Computed values

[HSE06] BN0.964As0.036 in P63/mmc, random alloy (remark: The cell didn't keep the structure that is given, since its atoms moved up to 1.1 Å from their sites and the atoms of one kind of site moved 0.17 Å together, so its values are those of a distorted form): calculated band gap = 4.65 eV
[HSE06] Cd0.625Ti0.375S in P6_3mc, chemically disordered alloy (remark: The cell didn't keep the structure that is given, since its atoms moved up to 1.2 Å from their sites, so its values are those of a distorted form): calculated band gap = 0.85 eV
[r²SCAN+rVV10] K(H2S)(SH) in Cmc2_1: calculated band gap = 4.14 eV
[r²SCAN] ZrCoAs in Pnma: calculated band gap = 0.00 eV
[HSE06] Gd0.25Y0.75AlO3 in Pnma, chemically disordered alloy: calculated band gap = 7.24 eV
[HSE06] Y2Mo1.25Ti0.75O7 in I4_1/a, chemically disordered alloy: calculated band gap = 1.32 eV
[HSE06] Sc2Te0.312S2.688 in Fddd, chemically disordered alloy: calculated band gap = 1.50 eV
[HSE06] In0.622Al0.378Sb in F-43m, chemically disordered alloy: calculated band gap = 1.05 eV
[HSE06] Mg2.625Sn0.375N2 in Ia-3, chemically disordered alloy: calculated band gap = 0.93 eV
[HSE06] ZrS1.872O0.128 in P-3m1, chemically disordered alloy: calculated band gap = 1.82 eV
[HSE06] AgGa0.733Al0.267O2 in R-3m, chemically disordered alloy: calculated band gap = 2.25 eV
[r²SCAN] Ca2ZnN2 in I4/mmm: calculated band gap = 1.01 eV; vs experiment: band gap = 1.6 eV (crystalline Ca2ZnN2, powder)